Computed values

SrBaNH in R3m by PBEsol+D3(BJ) → enthalpy of formation -0.71 eV atom⁻¹
Ca4N2BrI in R-3m by PBEsol → elastic stiffness coefficient c13 26.15 GPa, elastic stiffness coefficient c33 102.6 GPa, elastic stiffness coefficient c44 31.15 GPa, polycrystalline Poisson's ratio ν (Hill average) 0.234, v_L (polycrystal) 5.258 km/s, S-wave velocity of the polycrystalline material 3.100 km/s
MgAu5 in P-62m by vdW-DF3-opt1 → average volume per atom 17.2 Å^3/atom
4H-SnS2 in P6_3mc, +0.75% shear, axes [1-100] and [11-20] by r2SCAN+D3(BJ)-ATM → calculated minimum direct band gap 1.898 eV [experiment: unstrained SnS2 (P-3m1): smallest direct gap 2.88 eV (optical measurement)]